Calculated properties

[r²SCAN] L12 MgAg3 (Pm-3m): density of states within about 0.2 eV of the Fermi level = 0.276 states/eV per atom, mean Fermi velocity = 12.79 10⁵ m/s
[PBE+D3(BJ)] InTe (R3m), two-dimensional crystal, N = 2 layers: hole mass (harmonic mean over directions) = 1.084 m_e
[PBE] W3Ge2Si4 (Fmm2): volume = 14.3 Å³/atom
[PBEsol] TiTaNi2Al4 (Pmm2): volume = 14.2 Å³/atom
[PBEsol] K2SnO3 (Pnma): lattice constant a = 5.768 Å, lattice constant b = 10.36 Å, lattice constant c = 6.989 Å, density = 3.896 g/cm³, mean distance to the nearest neighbour = 2.218 Å, mean distance from Sn to its 5 nearest neighbours = 2.055 Å; vs expt.: a = 5.74, b = 10.34, c = 7.14 Å (diffraction, on the paper's own axes), density 3.83 g/cm³ (X-ray density, X-ray diffraction)
[PBEsol] ordered Sn0.5Si0.5C (P3m1), neutral carbon vacancy (next to 1 Si), relative to the pure elements, supercell of 32 atoms: formation energy = 0.76 eV
[PBE] PtCuAl3 (P3m1): lattice constant a = 4.239 Å, lattice constant c = 5.075 Å, density = 7.142 g/cm³, mean distance to the nearest neighbour = 2.494 Å, shortest distance between two atoms = 2.459 Å
[HSE06] defect chalcopyrite ZnIn2Se4, hafnium at the indium position (site 1 of 2), 10% Hf doping, -1% biaxial strain in the (001) plane (remark: doubtful): net spin moment of the cell = 0.999 μB, largest spin moment on one atom = 0.021 μB
[r²SCAN] AlInGa2Sb4 (Cm) (remark: doubtful: the gap is so narrow that the bands may be inverted): hole mass (harmonic mean over directions) = 0.089 m_e
[PBE+D3(BJ)] Janus SnSSe, two-dimensional crystal, N = 2 layers: cleavage energy = 0.36 J/m2
[LDA] (1 0 0)-oriented Cr3GeN surface (P-421m), slab thickness = 5.3 Å (remark: doubtful: the average over energy may be far from the value at the Fermi level itself, and can even change the other way): density of states within about 0.2 eV of the Fermi level = 1.100 states/eV per atom
[r²SCAN+D3(BJ)] ordered In0.5Ga0.5S (P-3m1), arsenic at the sulfur position (next to 3 Ga), 25% As doping: calculated widest gap near the Fermi level = 0.325 eV, calculated gap between filled and empty levels = 0.000 eV